DFT results

crystal & space group & functional & height of the empty 4f level above the Fermi level [eV] & valence of the lanthanide in the Hubbard-I limit \\
\hline
Sm5CuBi3 & Pnma & the Hubbard-I limit (on PBEsol, with multiplets scaled to measurement) & 0.54 & 3 \\
SmAsTe & Pnma, orthorhombic & the Hubbard-I limit (on PBEsol, with multiplets scaled to measurement) & 1.68 & 3 \\
SmTlPb2 & I4/mmm, tetragonal & the Hubbard-I limit (on PBEsol, with multiplets scaled to measurement) & 0.38 & 3 \\
Sm2Mg3Hg & R-3m, rhombohedral & the Hubbard-I limit (on PBEsol, with multiplets scaled to measurement) & 0.43 & 3 \\
Sm4MgCu & F-43m, cubic & the Hubbard-I limit (on PBEsol, with multiplets scaled to measurement) & 0.64 & 3 \\
Sm2Mg3Tl & R-3m, rhombohedral & the Hubbard-I limit (on PBEsol, with multiplets scaled to measurement) & 0.38 & 3 \\
SmAg2Ge2 & I4/mmm, tetragonal & the Hubbard-I limit (on PBEsol, with multiplets scaled to measurement) & 0.66 & 3 \\
SmGaSb2 & C2221 & the Hubbard-I limit (on PBEsol, with multiplets scaled to measurement) & 1.20 & 3 \\
antiperovskite Sm3AlC & - & the Hubbard-I limit (on PBEsol, with multiplets scaled to measurement) & 1.51 & 3 \\
SmGa & Cmcm, orthorhombic & the Hubbard-I limit (on PBEsol, with multiplets scaled to measurement) & 1.01 & 3 \\
LaSmSb & I4/mmm, tetragonal & the Hubbard-I limit (on PBEsol, with multiplets scaled to measurement) & 0.55 & 3 \\
Sm7Hg6Si2 & Cmmm & the Hubbard-I limit (on PBEsol, with multiplets scaled to measurement) & 0.55 & 3 \\